First-principles data

* Y5Pd2Te2 (Cmce): DFT (PBEsol) bulk modulus B0 69 GPa
* AuGa3N20O56 (C2, monoclinic): r²SCAN+rVV10 shear modulus G 8 GPa, Young's modulus E 20 GPa
* Pd8MnTe2 (C2/m, monoclinic): DFT (r2SCAN) E_form -0.32 eV per atom
* InRb2Ge4As7 (Cm, monoclinic): hybrid DFT (HSE06) calculated band gap 0.84 eV
* Fe6Ga2Al (P-3m1), (01-13) surface: DFT (r2SCAN) work function 4.59 eV
* MgLaH5 (Cmcm, orthorhombic): DFT (r2SCAN) magnetic moment per atom 0.00 μB per atom
* RuHg7Cu16Si8Te24S8 (Cm, monoclinic): hybrid DFT (HSE06) calculated band gap 0.72 eV
* (111) YLa3O6 surface (Ia-3, cubic), against: InP: DFT (r2SCAN) ionisation energy I at the semilocal level 5.27 eV, CBM depth below vacuum (semi-local functional) 1.77 eV
* Ag5SbS4 (Cmc21): r²SCANh cell volume per atom 21.3 Å3/atom; vs measured: volume 20.87 Å³/atom (diffraction)
* Ac5C2Br9 (P-1, triclinic): DFT (r2SCAN) magnetic moment per atom 0.00 μB per atom
* Ti2ZrO (Cmmm, orthorhombic): DFT (r2SCAN) surface energy weighted by Wulff facet area fractions 2.13 J/m2, Wulff area fraction of the main facet family 22 %, equilibrium morphology flatness 1.01, equilibrium crystal shape (ECS) elongation 1.06, ECS sphericity 0.95, formation energy E_f of 5 nm NPs -1.310 eV per atom
* Ba(ClO3)2·H2O (C2/c, monoclinic): G₀W₀@r²SCAN one-shot GW band gap 9.09 eV